Simulation summary

Experiment gives unstrained Ta2Co (I4/mcm) a volume of 15.49 Å³/atom (diffraction). When Ta2Co in I4/mcm (-1% biaxial strain parallel to (110)) is calculated with DFT-r2SCAN, the V/N is 15.2 Å3/atom. When AgInSn2 in Pmm2 is calculated with DFT-r2SCAN, the average v_F is 9.556 10⁵ m/s. We ran DFT-PBEsol on YCuTe2 in Cm and found that its V/N is 27.0 Å3/atom. We ran HSE12s on rock salt tin monoselenide in Fm-3m (+1.2% strain applied along the [110] axis) and found that its energy relative to the unstrained structure is 0.728 meV/atom and its σ (uniaxial, tension positive) is 0.725 GPa. When Y3IrZn2Al3 in P-62m is calculated with PET-OMat-S (machine-learned potential), the V/N is 20.1 Å3/atom. We ran DFT-PBEsol on Cs2AgTaSe4 in Fddd (+2% uniaxial strain along [010]) and found that its calculated E_g^dir is 2.224 eV. We ran vdW-DF-C09 on TiIrBi in F-43m (under 2 GPa pressure) and found that its lowest optical-branch frequency at the BZ center (negative for an imaginary mode) is 170.1 cm⁻¹. When MgLa3Y2 in P4/mmm ([110] axis strained by +1.5%, remaining dimensions unchanged) is calculated with DFT-r2SCAN (remark: doubtful: it relaxed to a cell whose proportions differ from the given one's by over 8%; without LO-TO splitting), the highest optical phonon frequency at Γ is 205 cm⁻¹. When Ga2Al3Sb5 in Imm2 is calculated with DFT-PBEsol, the G_H is 29.72 GPa, the VRH-averaged elastic modulus E is 75.13 GPa, the ν_VRH is 0.264, the hardness (Vickers, empirical estimate) is 4.488 GPa and the longitudinal wave velocity of the polycrystalline aggregate is 4.421 km s⁻¹. We ran PET-OMat-S (machine-learned potential) on Si3GeSn2 in I-4m2 (+3% biaxial strain parallel to (001)) and found that its energy relative to the unstrained structure is 13.84 meV/atom and its direction-averaged in-plane stress σ_ip (positive for tension) is 2.736 GPa. We ran DFT-HSE06 on RaSrSeTe in R3m (on the lattice of BaSrSeTe) and found that its calculated E_g^dir is 2.972 eV. When K4H2ClBr in P2/m (at 6 GPa) is calculated with LAK, the V/N is 22.3 Å3/atom. When HfV3S3Se5 in P3m1 is calculated with rVV10, the lowest optical-branch frequency at the BZ center (negative for an imaginary mode) is 17.88 cm⁻¹. We ran DFT-r2SCAN on Pb4SnS4Se in R-3m (+1% biaxial strain parallel to (0001)) and found that its unit-cell parameter a is 4.273 Å, its unit-cell parameter c is 51.28 Å, its ρ_calc is 7.094 g/cc, its mean nearest-neighbour distance is 2.988 Å, its minimum first-shell distance around Se is 3.072 Å and its distance from Se to its farthest first-shell neighbor is 3.072 Å. When ordered LiCd0.5Zn0.5P in R3m is calculated with rVV10, the V/N is 17.8 Å3/atom. When scandium vanadate in Cmcm is calculated with DFT (LDA), the effective mass of electrons is 1.04 m0. When YZnSn2 in P4/nmm (-1% biaxial strain in the (001) plane) is calculated with DFT-PBEsol, the V/N is 22.2 Å3/atom. When zinc blende magnesium selenide (+1% biaxial strain parallel to (110)) is calculated with PBEsol on HSE06 bands+SOC, the direction-averaged μ_e at 300 K is 311.9 cm2/V·s, the mean electron mobility in the plane of strain at 300 K is 315.6 cm2/V·s, the electron drift mobility at 300 K, perpendicular to the strain plane is 304.4 cm2/V·s, the direction-averaged hole drift mobility at 300 K is 20.25 cm2/V·s, the ⟨μ_h⟩ in the strained plane (300 K) is 12.20 cm2/V·s and the μ_p normal to the strained plane at 300 K is 36.37 cm2/V·s. We ran DFT-PBEsol on thortveitite (Sc2Si2O7) in C2/m (remark: without LO-TO splitting) and found that its highest optical phonon frequency at Γ is 1129 cm⁻¹. We ran WC on Pt6CdAg3 in Pm and found that its density of states within about 0.4 eV of the Fermi energy is 0.705 states/eV per atom. When ScAgSn in P-6m2 is calculated with DFT-PBEsol, the density of states within about 0.2 eV of the Fermi energy is 0.561 states/eV per atom, the average v_F is 4.691 10⁵ m/s, the direction-averaged Drude plasma frequency is 4.148 eV, the basal-plane Drude plasma energy ħω_p is 3.606 eV, the free-carrier plasma energy in the c direction is 5.060 eV and the mean ρ_0 × λ over crystal directions is 15.06 10⁻¹⁶ Ω m². When CsKScBiTe4 in P2/m is calculated with DFT-r2SCAN (remark: without LO-TO splitting), the highest optical phonon frequency at Γ is 204 cm⁻¹. We ran DFT-PBEsol on AgZnInTe2Se in P1 and found that its shear sound speed (polycrystalline) is 1.700 km s⁻¹ and its θ_D from elastic constants is 184.6 K. When rock salt titanium carbide in Fm-3m is calculated with DFT-PBEsol, the density of states within about 0.2 eV of the Fermi energy is 0.149 states/eV per atom, the direction-averaged Drude plasma frequency is 3.590 eV, the mean ρ_0 × λ over crystal directions is 23.52 10⁻¹⁶ Ω m² and the average v_F is 5.611 10⁵ m/s. When GaBNP in P3m1 is calculated with DFT-r2SCAN (remark: without LO-TO splitting), the highest optical phonon frequency at Γ is 870 cm⁻¹. When B5PAsSb3 in R3m (+1.5% biaxial strain parallel to (10-10)) is calculated with CHGNet 0.3.0 (machine-learned potential), the V/N is 16.1 Å3/atom. When ordered Sn0.5Si1.5GeN4 in Pm is calculated with DFT (LDA), the directional harmonic mean hole mass ⟨1/m_h*⟩⁻¹ is 1.194 m0 and the mixing energy relative to SnSi5N8 and SnGe5N8 in the Pm structure is 10.35 meV/atom. When CoNi2Si3P6 in C2 is calculated with DFT (LDA) (remark: doubtful: it includes the strain energy of another functional's geometry), the mixing energy relative to NiSiP2 and CoSiP2 in the P-4m2 structure is 1.574 meV/atom. When Mg4CdZnO6 in P2/m is calculated with DFT-HSE06, the calculated VBM–CBM gap is 4.13 eV. When CsHgBiF6 in P3 is calculated with DFT-HSE06, the calculated E_g^dir is 4.723 eV. We ran DFT-PBEsol on ordered Mg0.6Zn0.4Se in R-3m and found that its lowest optical-branch frequency at the BZ center (negative for an imaginary mode) is 44.73 cm⁻¹. We ran DFT (LDA) on LaNi2PN in Cmcm (remark: doubtful: it includes the strain energy of another functional's geometry) and found that its formation enthalpy is -0.99 eV per atom.